At the PBE+U level, Sr2CoTl2O6 in Cmce shows a ΔHf of -1.87 eV atom⁻¹.

At the PBE level, HfVNi6 in P-6m2 shows a ΔHf of -0.34 eV atom⁻¹.

According to r2SCAN, YNbB4 in Pmmm (remark: doubtful: it includes the strain energy of another functional's geometry) has a ΔHf of -0.72 eV atom⁻¹.

At the PBE level, TbNdNi2As2 in P6_3/mmc shows a ΔHf of -1.05 eV atom⁻¹.

According to PBEsol, In3GaN4 in Pm has a ΔHf of -0.11 eV atom⁻¹.

At the PBE+D3(BJ) level, HfSnS4 in P3m1 shows a ΔHf of -1.11 eV atom⁻¹.

At the AM05 level, ZrTiSiGe in Pm (remark: doubtful: it includes the strain energy of another functional's geometry) shows a ΔHf of -0.84 eV atom⁻¹.

At the PBE level, TiC in P6_3/mmc shows a ΔHf of -0.64 eV atom⁻¹. Measurements on TiC (Fm-3m) find a formation enthalpy of -186 kJ/mol (298 K, calorimetry).

At the PBE+U level, calcite-type VBO3 in R-3c shows a ΔHf of -2.73 eV atom⁻¹.

At the PBE level, rutile GeO2 in P42/mnm (remark: doubtful: it includes the strain energy of another functional's geometry) shows a ΔHf of -1.58 eV atom⁻¹. In experiments on it, the formation enthalpy is -580.1 kJ/mol, or -2.004 eV/atom (298.15 K).

At the LDA level, CuSbF2Br2 in P4mm shows a ΔHf of -1.27 eV atom⁻¹.

At the LDA level, HfO2 in Pca2_1 shows a ΔHf of -4.00 eV atom⁻¹. As measured, HfO2 (monoclinic, P21/c) has a formation enthalpy of -1144.7 kJ/mol, or -3.9547 eV/atom (298 K).

At the r2SCAN+rVV10 level, W3MoSe4Te4 in Pm shows a ΔHf of -0.34 eV atom⁻¹.

At the SevenNet-l3i5 (machine-learned potential) level, SiC in P6_3/mmc shows a ΔHf of 0.61 eV atom⁻¹. When SiC (phase not stated) is measured, the formation enthalpy is -66.2 kJ/mol (298 K).

According to LDA, MgCdZn2O4 in P4mm has a ΔHf of -1.57 eV atom⁻¹.

According to PBE, TiTaAlC in P-3m1 (remark: doubtful: it includes the strain energy of another functional's geometry) has a ΔHf of -0.68 eV atom⁻¹.

According to PBEsol, CuSiSb2 in P4/mmm has a ΔHf of 0.38 eV atom⁻¹.

According to PBEsol, In4Ga2As3Sb3 in P3m1 has a ΔHf of -0.09 eV atom⁻¹.

At the rVV10 level, NbV4Si3 in I4/mcm (remark: doubtful: it includes the strain energy of another functional's geometry) shows a ΔHf of -0.42 eV atom⁻¹.

According to rev-vdW-DF2, SnPbCl4 in P2/m has a ΔHf of -1.20 eV atom⁻¹.

At the PBEsol level, zinc blende ZnS in F-43m shows a ΔHf of -0.83 eV atom⁻¹. Experiment gives it a formation enthalpy of -202.92 kJ/mol (sphalerite, 298.15 K).

According to SevenNet-l3i5 (machine-learned potential), In2SnSiO7 in Cm has a ΔHf of -1.86 eV atom⁻¹.

At the PBE level, Mn6Ga2CN in P4/mmm shows a ΔHf of -0.24 eV atom⁻¹.

According to rSCAN, ordered InSe0.75S0.25 in P3m1 (remark: doubtful: it includes the strain energy of another functional's geometry) has a ΔHf of -0.66 eV atom⁻¹.